Simulation summary

Within r2SCAN, Pt₅PdCo₂ in I4/mmm, #139 (remark: without LO-TO splitting) is found to have an ω_max(Γ) of 236 cm^-1.
Ga₂GeSe in I4̄2d, #122 was studied in MACE-MPA-0+D3(BJ) (machine-learned potential) (remark: without LO-TO splitting), where its ω_max(Γ) equals 259 cm^-1.
MgGeO3 in R32 was studied in rigid-ion Morse (force field) (remark: without LO-TO splitting), where its ω_max(Γ) equals 847 cm^-1. Experimentally, MgGeO3 (R-3) has a highest zone-centre phonon of 719 cm⁻¹ (powder, 293 K, Raman spectroscopy).
BaGeAs in P6̄m2, #187 was studied in PBEsol (remark: without LO-TO splitting), where its ω_max(Γ) equals 188 cm^-1.